Relaxed structures from a DFT study of Ta on Hf's site in HfO2 (P21/c)

They can include metastable forms and reference structures, such as a clean host or a free molecule. Learned potentials proposed many of the starting structures, and made any amorphous part.

A periodic cell (Hf23O48Ta, charge -3), relaxed in r2SCAN with forces of up to 0.12 eV/Å left:
72
Lattice="5.9776 -5.1817 -5.2301 5.9776 5.1817 -5.2301 3.3847 0 10.4407" pbc="T T T"
O 8.43 0.802 -6.989
Hf 10.238 -0.234 -6.779
Hf 7.34 -2.854 -6.29
Hf 7.292 2.371 -6.328
O 9.026 -1.73 -6.006
O 10.855 1.247 -5.288
O 6.418 3.877 -5.232
O 11.367 -1.26 -5.109
O 6.249 -1.234 -5.111
O 8.054 -3.45 -4.437
O 8.04 1.726 -4.409
Hf 9.717 -2.385 -4.163
Hf 4.727 -2.43 -4.126
Hf 9.731 2.837 -4.146
Ta 6.65 -4.925 -3.696
Hf 6.859 0.228 -3.706
Hf 11.983 0.216 -3.693
O 8.602 -0.841 -3.41
O 5.316 1.336 -2.731
O 10.415 1.349 -2.717
O 5.046 -3.807 -2.591
O 5.83 -1.301 -2.483
O 10.909 -1.322 -2.484
O 5.864 3.792 -2.518
O 7.529 -4.329 -1.832
O 2.54 0.855 -1.845
O 7.627 0.872 -1.799
O 12.741 0.882 -1.819
Hf 4.235 -0.229 -1.553
Hf 9.33 -0.216 -1.526
Hf 14.506 -0.207 -1.5
Hf 6.407 -2.816 -1.101
Hf 6.42 2.368 -1.101
O 3.1 -1.772 -0.84
O 8.157 -1.73 -0.813
O 8.146 3.472 -0.807
O 4.88 1.245 -0.125
O 9.973 1.263 -0.125
O 5.37 -1.253 0.12
O 10.462 -1.253 0.117
O 7.203 -3.478 0.796
O 7.192 1.712 0.802
O 12.29 1.698 0.795
Hf 8.906 -2.385 1.082
Hf 8.907 2.829 1.07
Hf 6.003 0.226 1.522
Hf 11.133 0.206 1.568
O 7.709 -0.885 1.797
O 2.577 -0.836 1.773
O 7.726 4.303 1.813
O 12.736 -0.944 1.882
O 9.587 -3.872 2.454
O 4.438 1.343 2.491
O 9.518 1.339 2.487
O 9.992 -1.36 2.732
O 4.907 -1.327 2.718
O 10.076 3.841 2.656
O 6.753 0.874 3.399
Hf 3.301 -0.204 3.634
Hf 8.476 -0.233 3.711
Hf 5.594 2.379 4.149
Hf 5.583 -2.811 4.151
O 7.272 -1.697 4.418
O 7.312 3.471 4.388
O 9.044 -3.808 5.016
O 9.106 1.244 5.102
O 3.993 1.26 5.075
O 4.492 -1.245 5.307
O 6.33 1.753 6.001
Hf 8.132 2.953 6.251
Hf 5.196 0.224 6.707
O 6.905 -0.859 6.996
